Calculated properties

1. Cr₂Nb₁₆O₁₄TiV in No. 123, double counting: following, bands: pbesol, kelvin: 600: PBEsol+DMFT at 600 K, paramagnetic paramagnet's gap by DMFT 0.0 eV, mass enhancement by DMFT 1.44, electronic heat capacity coefficient γ by DMFT, per formula unit 77.8 mJ/(mol K²), lasting local moment by DMFT 1.13 μB, instantaneous local moment by DMFT 2.36 μB
2. AlCoCs₄Cu₄F₂₄Li₂ in No. 10: r2SCAN+U shear modulus 29 GPa, Young's modulus 74 GPa
3. Mn₄TiZr in No. 160: DFT (r2SCAN) volume 15 Å³/atom
4. As₄F₂₅Fe₂H₃O₂ in No. 26: r2SCAN+U+rVV10 net moment 0.0 μB/atom
5. V5Fe10Ga4Ge in I4/m, (110) surface: DFT (r2SCAN) work function 4.2 eV
6. Li₄Nb₂Ni₃O₁₆Pd₃ in No. 8: r2SCAN+U net moment 0.0 μB/atom
7. B1 NY: DFT (r2SCAN) volume 15 Å³/atom; vs observed: volume = 14.50 Å³/atom (diffraction)
8. In₂O₄Zn₃ in No. 166: DFT (r2SCAN) energy of formation -1.2 eV/atom
9. CaTa2Ni4 in P4/mmm: DFT (r2SCAN) (remark: the magnetic order is undecided) largest atomic moment 0.11 μB, magnetisation 0.01 T, size of the spin polarisation at Fermi level 3 %
10. MnO in No. 223: r2SCAN+U net moment per magnetic atom with spins free to turn 0.00 μB
11. Mg₃O₈PdTl₂ in No. 166: DFT (r2SCAN) bulk modulus 143 GPa
12. FeGa₂Ir₄Mn₂Zr in No. 123: DFT (r2SCAN) energy of formation -0.5 eV/atom
13. NiS₆Sb₂Sn in No. 12: r2SCAN+rVV10 largest atomic moment 1.35 μB, magnetisation 0.00 T, lead of parallel spins over the best other order -46 meV per magnetic atom
14. Bi₂O₅Zr in No. 166: r2SCAN+rVV10 volume 14 Å³/atom
15. As₂K₂Ni (0 1 0) in No. 63, no spin: DFT (r2SCAN) surface energy 0.3 J/m2
16. Sc2TiCoPd8 in P4/mmm, double counting: fixed, bands: pbesol, kelvin: 600: PBEsol+DMFT at 600 K with a fixed double counting, paramagnetic paramagnet's gap by DMFT 0.0 eV